Computed values

Calculations on rhombohedral ScNi2BiO6 in No. 146 with r²SCAN+U yield a B_0 of 171 GPa.
With DFT-r2SCAN, we obtain for orthorhombic Fe2MnLa3C6 in No. 38 a D_calc of 6.30 g/cm3, a formation energy with respect to competing phases of 55 meV atom⁻¹, an energy of cohesion of 6.06 eV per atom and a Fermi-level density of states of 0.27 per eV per atom.
With r²SCAN0, we obtain for rock-salt lithium chloride a ΔE_f of -2.11 eV per atom. In the lab, it shows a formation enthalpy of -408.5 kJ/mol, or -2.117 eV/atom (compiled standard enthalpy).
With DFT-r2SCAN, we obtain for monoclinic TaSc2LiN4 in No. 11 a ΔE_f of -1.71 eV per atom.